With r2SCAN meta-GGA, we obtain for Ag3Ga6Al (space group P-3m1) an average volume per atom of 17.1 Å³ per atom.
Calculations on In2PdRh (space group P4/mmm, #123) with r2SCAN meta-GGA yield an average volume per atom of 16.9 Å³ per atom.
With r2SCAN meta-GGA, we obtain for Hf3Sc5 (space group Pmm2, #25) an average volume per atom of 23.7 Å³ per atom.
With r2SCAN meta-GGA, we obtain for V2N (space group Pbcn, #60) an average volume per atom of 10.3 Å³ per atom.
Calculations on Rh2AuZn3 (space group Cmmm) with r2SCAN meta-GGA yield an average volume per atom of 13.9 Å³ per atom.
With r2SCAN+U, we obtain for Sr2TiNbO6 (space group C2/m) an average volume per atom of 12.5 Å³ per atom.
Calculations on AuSb2As (space group R-3m, #166) with r2SCAN meta-GGA yield an average volume per atom of 23.6 Å³ per atom.
Calculations on CuLa2Ge3 (space group Fmmm, #69) with r2SCAN meta-GGA yield an average volume per atom of 22.6 Å³ per atom.
With r2SCAN meta-GGA, we obtain for ThCr2Ge2 (space group I4/mmm) an average volume per atom of 19.0 Å³ per atom.
Calculations on InTlCs2Br6 (space group P21/c, #14) with r2SCAN+rVV10 yield an average volume per atom of 37.6 Å³ per atom.
Calculations on GaCuPdSc (space group F-43m, #216) with r2SCAN meta-GGA yield an average volume per atom of 15.3 Å³ per atom.
Calculations on IrNiLaAs2 (space group P4/nmm, #129) with r2SCAN meta-GGA yield an average volume per atom of 17.6 Å³ per atom.
With r2SCAN+rVV10, we obtain for SnIn2Tl2I6 (space group C2/m, #12) an average volume per atom of 42.0 Å³ per atom.
With r2SCAN+U, we obtain for RbLiPuO3 (space group P21/m) an average volume per atom of 16.9 Å³ per atom.
With r2SCAN+U+rVV10, we obtain for CrCo2KCl8 (space group R-3, #148) an average volume per atom of 23.5 Å³ per atom.
Calculations on LaN (space group Pmmn, #59) with r2SCAN meta-GGA yield an average volume per atom of 18.7 Å³ per atom. Experiment gives LaN (Fm-3m) a volume of 18.30 Å³/atom (diffraction).